PW91 predicts that Li2NbBiO6 (space group #146) (+3.6% (0001) biaxial strain) has a computed lowest direct bandgap of 1.317 eV.
DFT (PBEsol) predicts that Ba3Mn2O8 (space group #166) (+1% uniaxial deformation along [0001]) has a maximum spin magnetic moment on a single atom of 1.574 μ_B, a strain-induced change in total energy of 0.487 meV/atom and a uniaxial normal stress (compression negative) of 1.150 GPa.
HSE06 hybrid DFT gives In3GaN4 (space group #215) a computed lowest direct bandgap of 1.000 eV.
In experiments on CsCl (Fm-3m), the volume is 43.24 Å³/atom (diffraction). MS2 predicts that rock-salt CsCl has an average volume per atom of 43 A^3/atom.
DFT (PBEsol) gives In2Al3B3N8 (space group Pm) a directionally averaged hole effective mass (harmonic mean) of 0.598 m_0.
WC predicts that WC-type VC (-2% (0001) biaxial strain) has a total magnetic moment per atom of 0.3 μB per atom.
In the lab, HMnO2 (monoclinic, P21/c) shows a formation enthalpy of -577 kJ/mol (298 K). r2SCAN meta-GGA predicts that HMnO2 (space group #63) has a formation enthalpy of -1.7 eV per atom.
DFT (PBEsol) gives Os2Si3 (space group #60) (-1.5% (001) biaxial strain) a directionally averaged hole effective mass (harmonic mean) of 0.249 m_0, a strain-induced change in total energy of 9.533 meV/atom and a direction-averaged in-plane stress σip (positive for tension) of -7.358 GPa.
WC gives MoPt (space group #123) (in the unit cell of CoPt) a computed band gap of 0.0 eV.
DFT (PBEsol) predicts that CuCo7 (space group #123) (-1.5% (001) biaxial strain) has a computed band gap of 0.0 eV.
SevenNet-0 (machine-learned potential) predicts that HfNbTi2O8 (space group #47) (-1% (001) biaxial strain) has an average volume per atom of 11 A^3/atom.
GFN1-xTB (tight binding) predicts that SnSi2Ge3 (space group #119) has a single-crystal elastic constant C44 of 35.99 GPa.
r2SCAN meta-GGA predicts that Ga2ScN3 (space group #156) (in the unit cell of Ga2AlN3) has a computed band gap of 3.3 eV.
SevenNet-0 (machine-learned potential) predicts that Sr2Ca2Sb2O (space group #44) has a min. optical phonon freq. at Γ (imag. as negative) of 48.89 cm⁻¹.
DFT (PBEsol) predicts that TiWGe (space group #189) has an average volume per atom of 15 A^3/atom.
DFT (PBEsol) predicts that an atomically thin sheet of TaNbS4 has a WF of 6.1 eV.